We ran rVV10 on ZrTi2Te6 (P-31m) and found that its mean density of states in a window of roughly ±0.2 eV centred on EF is 0.494 states/eV per atom, its G_Hill is 18.90 GPa, its polycrystalline Young's modulus (Hill) is 47.60 GPa, its elastic constant C11 is 72.11 GPa, its elastic constant C12 is 20.58 GPa and its elastic constant C13 is 17.74 GPa. When Sc4AsSb2Bi (P2/m) is calculated with DFT-HSE06, the mean density of states in a window of roughly ±0.4 eV centred on EF is 0.121 states/eV per atom. We ran DFT-PBEsol on rock-salt stannous telluride (Fm-3m) (-2.25% uniaxial strain along [001]) and found that its elastic strain energy is 7.476 meV atom⁻¹ and its tension-positive uniaxial stress is -3.584 GPa. We ran DFT-PBEsol on RhAl3 (Cmcm) and found that its isotropic aggregate VS is 3.790 km s⁻¹ and its elastic-constant Debye temperature TD is 510.5 K. We ran DFT-PBEsol on MnCo3 (Pm-3m) and found that its total magnetic moment per atom is 0.31 μB per atom. Experimentally, Co0.75Mn0.25 (alloy, Fm-3m) has a saturation moment per atom of 0.5 μB (magnetisation). When BAl2N3 (Cmc21) is calculated with DFT-HSE06, the calculated direct band gap is 6.169 eV. When PNO (Cc) is calculated with DFT-HSE06, the calculated energy band gap is 6.74 eV. When InGa2AlSbP3 (Pm) is calculated with GFN1-xTB (tight binding), the isotropic aggregate VS is 2.623 km s⁻¹ and the elastic-constant Debye temperature TD is 303.6 K. When CaReF6 (R-3) (-2% biaxial strain in the (11-20) plane) is calculated with HSEsol, the calculated energy band gap is 3.91 eV. When In2Si2S3O3 (P1) is calculated with DFT-HSE06, the V/N is 17.2 Å^3/atom. When CuCNSe (R3m) is calculated with DFT-r2SCAN, the elastic constant C13 is 29.57 GPa, the elastic constant C33 is 181.3 GPa, the elastic constant C44 is 7.32 GPa, the VRH Poisson's ratio is 0.360, the longitudinal sound speed in the polycrystalline material is 4.210 km s⁻¹ and the isotropic aggregate VS is 1.969 km s⁻¹. When ScO (scandium(II) oxide) (P6_3/mmc) is calculated with DFT-PBEsol, the room-temperature resistivity is 20.3 μΩ-cm. We ran DFT-r2SCAN on InGaAsBi (I212121) and found that its V/N is 30.0 Å^3/atom. When AlGa3S2Te4 (P1) is calculated with DFT-r2SCAN, the hole eff. mass (directional harmonic avg.) is 0.487 m₀, the largest normal-mode wavenumber at the simulation cell's Brillouin-zone center is 466.1 cm⁻¹ and the energy of mixing ΔE_mix (reference states: Ga2STe2 and Al2STe2, both in space group Imm2) is 1.667 meV atom⁻¹. When SrHfIrAl (F-43m) is calculated with DFT-PBEsol, the E_form is -0.16 eV/atom. When D022 Pd3In (+2.25% uniaxial strain along [110]) is calculated with DFT-r2SCAN, the mean density of states in a window of roughly ±0.2 eV centred on EF is 0.351 states/eV per atom, the Fermi-surface average of vF is 7.423 10⁵ m/s, the elastic strain energy is 2.356 meV atom⁻¹ and the tension-positive uniaxial stress is 1.996 GPa.